Compound & Symmetry & System & Theory & Result & lab value \\
\hline
Al2SiO5 & C2/c & - & rigid-ion Morse (force field) & energy relative to the Pnma structure 69.42 meV/atom & - \\
MoW3S2Se6 & - & sheet & GFN1-xTB (tight binding) & hole mass (harmonic mean over directions) 0.855 m_e & - \\
SrPb & Cmcm & +2% uniaxial strain along [100] & DFT (PBEsol) & volume 36 Å³ per atom & unstrained SrPb (Cmcm): volume = 35.66 Å³/atom (diffraction) \\
In4Ga2Se5S & - & sheet, -1.5% biaxial strain in its plane & MACE-MPA-0 (machine-learned potential) & energy relative to the unstrained cell 3.944 meV/atom; mean in-plane stress, positive in tension -1.274 N/m & - \\
rocksalt lithium chloride & - & pressure: 3 GPa & GW (G0W0@LDA) & computed band gap 9.5 eV & LiCl (Fm-3m) at ambient pressure: band gap = 9.5 eV (approximate, exciton absorption not clearly separated, optical absorption) \\
trigonal NiCuAl3 & P3m1 & [1-100], [0001] shear strain component = +3.6% & MS2 & density of states within about 0.2 eV of the Fermi level 0.199 states/eV per atom & - \\
orthorhombic WMoGeSi3 & Amm2 & - & PET-MAD-S 1.6 (machine-learned potential) & energy of formation -0.3 eV per atom & - \\
orthorhombic TaNb2WC4 & Pmm2 & - & DFT (PBE) & density of states within about 0.2 eV of the Fermi level 0.629 states/eV per atom & - \\
tetragonal HfNb4N5 & I4/mmm & pressure: 12 GPa & DFT (r2SCAN) & density of states within about 0.2 eV of the Fermi level 0.339 states/eV per atom & - \\
tetragonal nickel(II) selenide & P42/mmc & - & DFT (r2SCAN) & volume 19 Å³ per atom & NiSe (P63/mmc): volume = 15.55 Å³/atom (diffraction) \\
LiMn3Co4O12 & Im-3 & - & DFT (r2SCAN) & largest spin moment on one atom 3.770 μB & - \\
trigonal ordered Cd0.5Zn0.5Te & P3m1 & (0001)-plane biaxial strain: +3% & DFT (PBEsol) & lowest optical phonon at the zone centre (negative if imaginary) 33.71 cm⁻¹ & - \\
triclinic NaFe4V3O12 & P-1 & - & PBE+U & largest spin moment on one atom 4.290 μB & - \\
rhombohedral magnesium diiodide & R-3m & - & PBE+D3(BJ) & elastic constant C33 22.21 GPa; elastic constant C44 5.63 GPa; Poisson's ratio (Hill average) 0.251 & - \\
rhombohedral ordered Sn0.25Si0.75 & R3m & - & DFT (PBE) & shear modulus (Hill average) 45.90 GPa; Young's modulus (Hill average) 112.5 GPa; elastic constant C11 132.5 GPa; elastic constant C12 37.68 GPa; elastic constant C13 31.15 GPa & - \\
monoclinic InSc3O6 & Cm & - & PW91 & computed smallest direct gap 3.584 eV & - \\
trigonal MoVC & P3m1 & - & vdW-DF-C09 & energy of formation -0.4 eV per atom & - \\
orthorhombic Hf3Si3N8 & Imm2 & - & DFT (LDA) & computed smallest direct gap 2.064 eV & - \\
hexagonal Al6N5P & P-6m2 & - & HSE06@PBE & computed smallest direct gap 2.274 eV & - \\
HfSeTe & - & atomically thin sheet, cell parameters taken from WSeTe & PW91 & computed band gap 0.0 eV & - \\
α-cristobalite-like carbon dioxide & - & - & DFT (PBE) & lowest optical phonon at the zone centre (negative if imaginary) 152.8 cm⁻¹ & - \\
α-Al2O3 & R-3c & at 5 GPa & DFT (PBE) & computed band gap 6.4 eV & Al2O3 (sapphire, R-3c) at ambient pressure: band gap = 8.86 eV (perpendicular orientation) \\
monoclinic Pt2SSe2Te & Pm & (100)-plane biaxial strain: -1.2% & PBE+D3(BJ) & computed band gap 0.0 eV & - \\
Si2C3 & I-4m2 & - & WC & computed band gap 1.1 eV & - \\